Simulation summary

crystal  symmetry  system  functional  remark  result  lab value
orthorhombic Fe3NiSi8  Pmmm, No. 47  -  DFT-PBEsol  -  energy of formation -0.4 eV per atom  -
orthorhombic Ag2CdTl  Pmm2, No. 25  -3% uniaxial strain along [100]  PET-MAD-S 1.6 (machine-learned potential)  -  energy relative to the unstrained cell 2.668 meV/atom; uniaxial stress, positive in tension -1.483 GPa  -
hexagonal ordered In0.5Ga0.5S  P-6m2, No. 187  -1% biaxial strain in the (0001) plane  PBE+D3(BJ)  -  volume 24 Å³ per atom  -
tetragonal Sc2InN3  I4/mmm, No. 139  -  DFT-PBE  -  lattice constant a 3.236 Å; lattice constant c 13.83 Å; density 5.657 g/cm³; mean distance to the nearest neighbour 2.238 Å; shortest distance from Sc to its first shell of neighbours 2.212 Å; longest distance from Sc to its first shell of neighbours 2.328 Å  -
SnSi2Ge3  I-4m2  -1.5% biaxial strain in the (001) plane  DFT-PBEsol  without LO-TO splitting  top optical phonon 392 cm⁻¹  -
tetragonal Ga6P5As  P-4m2, No. 115  -  HSE06@PBE  -  theoretical band gap 2.1 eV  -
MgFeO2  Pmmm  -0.5% biaxial strain in the (001) plane  DFT-PBE  -  volume 10 Å³ per atom  -
tetragonal ordered AgGa1.5Al1.5  P-4m2, No. 115  -  DFT-PBEsol  -  volume 17 Å³ per atom  -
tetragonal Cd2InVAs4  I-4, No. 82  -  PET-OMAD-S (machine-learned potential)  -  volume 26 Å³ per atom  -
vacancy-ordered double perovskite Cs2SnCl6  Fm-3m  -1.2% biaxial strain in the (001) plane  PET-OMat-S (machine-learned potential)  -  volume 34 Å³ per atom  unstrained Cs2SnCl6 (Fm-3m): volume 30.78 Å³/atom (diffraction)
monoclinic ordered Hf0.5Zr0.5Sn0.5Ge0.5O4  Pm, No. 6  -1.5% uniaxial strain along [001]  GLLB-SC  -  theoretical smallest direct gap 4.370 eV  -
monoclinic CoPtPdNi  Pm, No. 6  +1% biaxial strain in the (001) plane  DFT-PBE  -  net moment 0.8 μB per atom  -
rhombohedral ordered Zr0.25Ti0.75N  R-3m, No. 166  -1.6% biaxial strain in the (0001) plane  DFT-PBEsol  -  density of states within about 0.2 eV of the Fermi level 0.378 states/eV per atom; energy relative to the unstrained cell 8.642 meV/atom; mean in-plane stress, positive in tension -8.608 GPa  -
monoclinic Co3Pt2  C2/m, No. 12  -  LDA (VWN)  -  net moment 1.2 μB per atom  -
monoclinic Sc4N3F3  C2, No. 5  -  SevenNet-0 (machine-learned potential)  -  lowest optical phonon at the zone centre (negative if imaginary) 128.8 cm⁻¹  -
hexagonal ordered LaBr1.5I1.5  P-6, No. 174  -  PBEsol0  -  theoretical smallest direct gap 4.408 eV  -
tetragonal Ba2HfO4  I4/mmm, No. 139  at 4 GPa  MACE-MPA-0 (machine-learned potential)  -  lowest optical phonon at the zone centre (negative if imaginary) 87.46 cm⁻¹  -
ScAlGa6O12  P1  +0.75% biaxial strain in the (001) plane  DFT-HSE06  -  theoretical band gap 4.2 eV  -
Ce2ZrO6  P-3m1  +1.6% biaxial strain in the (0001) plane, other dimensions held  DFT-PBE  -  theoretical band gap 1.6 eV  -
orthorhombic K2CaTiO4  Pmm2, No. 25  -  vdW-DF-C09  doubtful  hole mass (harmonic mean over directions) 1.899 m_e  -
tetragonal ordered In0.5Ga0.5Se  P4/mmm, No. 123  +4.5% biaxial strain in the (001) plane, other dimensions held  SCAN  -  density of states within about 0.2 eV of the Fermi level 0.433 states/eV per atom; energy relative to the unstrained cell 31.30 meV/atom; mean in-plane stress, positive in tension 4.136 GPa  -
orthorhombic Nb2WVO8  Cmm2, No. 35  -1.5% biaxial strain in the (001) plane  DFT-r2SCAN  -  density of states within about 0.4 eV of the Fermi level 0.266 states/eV per atom; spin polarisation near the Fermi level 31.10 %; largest spin moment on one atom 1.998 μB; energy relative to the unstrained cell 7.211 meV/atom; mean in-plane stress, positive in tension -6.543 GPa  -
trigonal HfSTe  P-3m1, No. 164  -  DFT-r2SCAN  -  theoretical band gap 0.0 eV  -
In4GaAlN6  P3m1  -1% uniaxial strain along [11-20]  HSE06@PBE  -  theoretical band gap 1.3 eV  -
cubic Cs4TiSe4  P-43m, No. 215  -  DFT-PBE  doubtful: it includes the strain energy of another functional's geometry  energy of formation -1.2 eV per atom  -
rhombohedral LaBi2FeO6  R3, No. 146  -  DFT-PBE  -  energy of formation -1.7 eV per atom  -
orthorhombic AuIn  Cmmm, No. 65  at 6 GPa  DFT-PBEsol  -  density of states within about 0.2 eV of the Fermi level 0.252 states/eV per atom  -
rhombohedral CdSnN2  R3m, No. 160  -  PET-OMAD-S (machine-learned potential)  -  bulk modulus 116 GPa  -
Hf8Si7Ge  C2/m  -  DFT-r2SCAN  doubtful: it includes the strain energy of another functional's geometry  energy of formation -0.4 eV per atom  -
ordered Hf0.25Zr0.75Se1.5S0.5  -  2D sheet  HSE06@PBE  -  electron affinity 4.8 eV  -
rock-salt AgF  Fm-3m, No. 225  -  SCAN  -  volume 15 Å³ per atom  volume 14.89 Å³/atom (diffraction)
hexagonal Sn3P4  P63/m, No. 176  -  PET-OMat-S (machine-learned potential)  -  energy of formation 0.2 eV per atom  -